Simulation summary

TaWNi<sub>6</sub> (P-6m2), -2.4% biaxial strain in (0001), no Poisson relaxation | r²SCAN | density of states within about 0.2 eV of the Fermi energy 0.467 states/eV per atom | ΔE vs. the undeformed cell 28.93 meV atom⁻¹ | average of the two in-plane principal stresses (tension taken as positive) -17.20 GPa
TaWCu<sub>6</sub> (P4/mmm) | GGA-PBEsol | average volume per atom 13.1 Å³ per atom
ZnCdSSe (Pm), ε_[010] = +2%, uniaxial | revPBE+D3(BJ) | calculated band gap 1.06 eV; vs expt.: Cd0.5Zn0.5S0.5Se0.5 (wurtzite, P63mc): band gap 2.45 eV (film, 300 K, optical transmission)
Sn<sub>2</sub>GeSi (P-4m2), under biaxial strain of +0.5% in the (001) plane | GFN1-xTB (tight binding) | ΔE vs. the undeformed cell 0.299 meV atom⁻¹ | average of the two in-plane principal stresses (tension taken as positive) 0.366 GPa
HfO<sub>2</sub> (hafnium oxide) (P4<sub>2</sub>/nmc) | GGA-PBE (remark: doubtful: it includes the strain energy of another functional's geometry) | relative total energy (P21/c phase taken as zero) 54.99 meV atom⁻¹
GaBNP (P3m1) | GGA-PBEsol | min. optical phonon freq. at Γ (imag. as negative) 153.7 1/cm
InScAsCl (R3m) | rev-vdW-DF2 | min. optical phonon freq. at Γ (imag. as negative) 45.71 1/cm
HfSnO<sub>4</sub> (Pm) | LDA | average volume per atom 10.9 Å³ per atom
SrZrO<sub>3</sub> (strontium zirconate) (Cm), using the CaZrO<sub>3</sub> cell parameters | vdW-DF2 | electron effective mass 1.24 m_e
MoGeSi (I4mm), under biaxial strain of +1.2% in the (110) plane | r2SCAN+rVV10 | density of states within about 0.2 eV of the Fermi energy 0.097 states/eV per atom
TiVO4 (P-421m), +1.5% biaxial strain in the (100) plane | MACE-MPA-0 (machine-learned potential) | average volume per atom 10.7 Å³ per atom
WHfO<sub>4</sub> (P2<sub>1</sub>/c) | GGA-PBEsol | E<sub>form</sub> -2.60 eV atom⁻¹
GeSi<sub>2</sub> (Imm2) | GFN1-xTB (tight binding) (remark: without LO-TO splitting) | highest phonon wavenumber at q = 0 (without LO–TO splitting) 434 1/cm
SnMoS<sub>3</sub>Te (P3m1) | LDA | density of states within about 0.2 eV of the Fermi energy 0.442 states/eV per atom
GaAlSb<sub>2</sub> (P3m1) | MACE-MPA-0+D3(BJ) (machine-learned potential) | compression modulus 58 GPa
Bi<sub>3</sub>SbSe<sub>2</sub>Te<sub>4</sub>, 2D form, biaxial strain ε<sub>∥</sub> = -0.75% | GGA-PBEsol | ΔE vs. the undeformed cell 0.988 meV atom⁻¹ | average in-plane stress (tensile positive) -0.598 N/m